{"compound": "CoCu3", "space_group": "Pm-3m", "system": "(111) surface, 8.2 Å film", "method": "DFT (PBEsol)", "average nearest-neighbor distance [Å]": 2.478, "z_max − z_min of the slab's atomic positions [Å]": 6.112, "minimum interatomic distance [Å]": 2.470}
{"compound": "Ba2Bi3", "space_group": "Immm, no. 71", "system": "(0 1 0) facet, 3.9 Å thick", "method": "revPBE+D3(BJ)", "vacuum work function [eV]": 4.11}
{"compound": "cubic GaP", "system": "(1 1 0) facet, 5.8 Å thick", "method": "hybrid DFT (HSE06)", "IP [eV]": 5.85, "measured": "ionisation energy = 6.01 eV ((110) face)"}
{"compound": "LiH", "space_group": "Fm-3m", "system": "(110) surface, 14.2 Å film", "method": "MACE-MPA-0 (machine-learned potential)", "specific surface energy [J/m2]": 0.92}